Calculated properties

According to evGW0@r2SCAN, NaS (R3m) has a calculated electronic band gap of 3.6 eV.

At the SCAN0 level, monoclinic N2OSiZr (Cc) shows a calculated electronic band gap of 5.7 eV.

At the HSE level, orthorhombic AgNbTiW (Pmmm) (keeping the TiNbWRu lattice) shows a calculated electronic band gap of 0.0 eV.

At the HSEsol level, orthorhombic GePb (Imm2) shows a calculated electronic band gap of 0.0 eV.

According to LDA, ScGaAl2N4 (P4mm) (at 2 GPa) has a calculated electronic band gap of 0.6 eV.

At the r²SCAN level, tetragonal HfPd6Zn (P4/mmm) (ε_biax = -0.75% in the (001) plane) shows a calculated electronic band gap of 0.0 eV.

At the HSE level, orthorhombic O3RuY (Pnma) (ε_biax = +1.6% in the (010) plane) (remark: doubtful) shows a calculated electronic band gap of 1.4 eV. Measurements on unstrained O3RuY (Pnma) find a band gap of 0.07 eV (temperature dependence of resistivity).

At the HSE06+D3 level, BeTe (P-3m1) shows a calculated electronic band gap of 2.6 eV. In the lab, BeTe (zinc blende, F-43m) shows a band gap of 2.8 eV (300 K, indirect, optical reflection).

According to PBEsol0, rhombohedral H2HfTe (R3m) has a calculated electronic band gap of 1.3 eV.

At the HSE level, cubic Al2CuPt (Fm-3m) shows a calculated electronic band gap of 0.0 eV.

At the GGA-PBEsol level, tetragonal AlCu2Mg8Zn (P422) (uniaxial strain ε = -1% along [001]) shows a calculated electronic band gap of 0.0 eV.

According to Hartree-Fock, tetragonal Be2P2Sr (I4/mmm) has a calculated electronic band gap of 6.8 eV.

According to HSE06+D3(BJ), orthorhombic AsGeSe (Pnna) (ε_biax = +3% in the (001) plane) has a calculated electronic band gap of 1.9 eV.

According to HSE, rhombohedral AlN5Sb4 (R3m) has a calculated electronic band gap of 0.4 eV.

According to GW (G₀W₀@r2SCAN), orthorhombic AlBP2 (Pmn21) (+2.4% [001] uniaxial strain, lateral dimensions fixed) has a calculated electronic band gap of 1.5 eV.

At the GGA-PBEsol level, Sc4HfNbCo6 (I4/mmm) shows a calculated electronic band gap of 0.0 eV.

According to HSE, InAlPAs (P3m1) (-3% uniaxial strain along [1-100]) has a calculated electronic band gap of 1.9 eV.

According to LDA, Sc2InAlN4 (R3m) has a calculated electronic band gap of 0.9 eV.

At the PBE0 level, tetragonal MgS2SeZn2 (I-4m2) (+2.25% shear deformation between [110] and [001]) shows a calculated electronic band gap of 3.7 eV.

At the HSEsol level, tetragonal As2LaNi2 (I4/mmm) shows a calculated electronic band gap of 0.0 eV.

At the evGW@r2SCAN level, trigonal GaOPSr (P3m1) (keeping the BaGaPO lattice) shows a calculated electronic band gap of 2.9 eV.

According to HSE, B2 RuTi (Pm-3m) (+6.75% shear deformation between [001] and [110]) has a calculated electronic band gap of 0.0 eV. When unstrained RuTi (B2, Pm-3m) is measured, the band gap is 0 eV (a metal, no gap).

According to LDA, trigonal Mo2Se6Ti (P3m1) has a calculated electronic band gap of 0.0 eV.

At the M05 level, tetragonal CdMgTe2 (P-4m2) (under 1 GPa) shows a calculated electronic band gap of 3.5 eV.